LaNbN2Cl2 (space group R3m), sheet, 2 layers / optB88-vdW (remark: doubtful) / E_vac − E_CBM: 6.01 eV
ZrNbCN (110) surface (space group No. 123), film 9.1 angstroms in thickness / rSCAN / density of states within about 0.2 eV of the Fermi energy: 0.387 states/eV per atom
ordered W₀.₅Mo₀.₅Si₂ (110) surface (space group No. 67), film 3.9 angstroms in thickness / DFT (PBEsol) / vacuum work function: 4.99 eV
TiMo (space group Pm-3m), Mn substituting for Mo, 1 in 16 / DFT (PBEsol) / a: 3.117 angstrom / average nearest-neighbor distance at the 8-coordinate dopant site: 2.652 angstrom / relative change in volume per atom: -0.819 %
Hf2TiVO8 (space group Pm), P substituting for O (site 3 of 8), 1 in 16 / DFT (PBEsol) (remark: doubtful) / substitution energy: 4.98 eV
wurtzite MgTe (space group P63mc), (11-20) surface, 9.1 Å film / DFT-LDA / calculated band-gap energy: 2.77 eV; vs lab value: bulk MgTe (β, wurtzite, P63mc): band gap 3.49 eV (direct)
antifluorite dipotassium sulfide, neutral native K interstitial, 24 atoms per supercell / WC (remark: doubtful) / net spin magnetisation per cell: 0.088 μ_B / largest single-site spin moment (m_max): 0.006 μ_B
Sc₃CoC₄ (100) surface (space group No. 71), film 8.5 angstroms in thickness / DFT (PBEsol) / vacuum work function: 3.94 eV
CuNiAl (space group No. 107) / PET-OMat-S (machine-learned potential) / volume: 12.1 A^3/atom
NaCl-type strontium selenide / DFT (PBEsol) / ⟨ε_∞⟩: 5.413 / direction-averaged n(0): 2.327 / refractive index difference n_e − n_o: 0.000; vs lab value: electronic permittivity 4.33 (rock salt (B1)), refractive index 2.22 (at 589 nm)
zirconium trichloride (space group No. 193), neutral O in an interstitial position, 24 atoms per supercell / PBE+D3(BJ) / maximum displacement of a host atom from its unrelaxed position: 2.054 angstrom
TiGeSi (110) surface (space group No. 22), film 4.3 angstroms in thickness / AM05 (remark: doubtful: it includes the strain energy of another functional's geometry) / surface energy per unit area: 1.96 J m-2
SnSeS (110) surface (space group No. 74), film 10.6 angstroms in thickness / revPBE+D3(BJ) / calculated band-gap energy: 0.64 eV; vs lab value: SnSeS (alloy, P-3m1): band gap 1.59 eV (nanostructure, diffuse reflectance)
AuCu3-type LaPd₃, neutral native Pd interstitial, 32 atoms per supercell / DFT (PBEsol) (remark: doubtful) / density of states within about 0.4 eV of the Fermi energy: 0.276 states/eV per atom
PbGeSSe (100) surface (space group No. 31), film 6.1 angstroms in thickness / DFT (PBEsol) / average distance from each atom to its closest neighbor: 2.540 angstrom / film thickness measured between the outermost atomic centers: 3.993 angstrom / minimum nearest-neighbour distance: 2.227 angstrom
Th₂Al (101) surface (space group No. 140), film 6.7 angstroms in thickness / r²SCAN+SOC / vacuum work function: 3.18 eV